First-principles data

We ran MACE-MPA-0 (machine-learned potential) on hexagonal RhCo (P6̄m2) and found that its V/N is 13 Å3/atom.
We ran r2SCAN on tetragonal SrMn₂BiO₆ (I4mm) (uniaxial strain ε = -2.4% along [100]) and found that its V/N is 11 Å3/atom.
When trigonal B₂NP (P3m1) (biaxially strained by +2% in the (112̄0) plane) is calculated with LDA, the V/N is 9 Å3/atom.
When trigonal Pt₂Al₃ (P3̄m1) (under an applied pressure of 10 GPa) is calculated with WC, the V/N is 15 Å3/atom.
When tetragonal lead zirconate titanate 50/50 (Pb₂ZrTiO₆) (P4/mmm) is calculated with SevenNet-0 (machine-learned potential), the V/N is 14 Å3/atom.
In experiments on Al (Fm-3m), the volume is 16.60 Å³/atom (diffraction). When hcp aluminium (P6₃/mmc) is calculated with PET-MAD-S 1.6 (machine-learned potential), the V/N is 16 Å3/atom.
When tetragonal K₂ZrMoSe₆ (P4/mmm) (under an applied pressure of 6 GPa) is calculated with SCAN, the V/N is 25 Å3/atom.
We ran GFN1-xTB (tight binding) on SnGe5 (Imm2) (+0.8% biaxial strain in the (100) plane) and found that its V/N is 26 Å3/atom.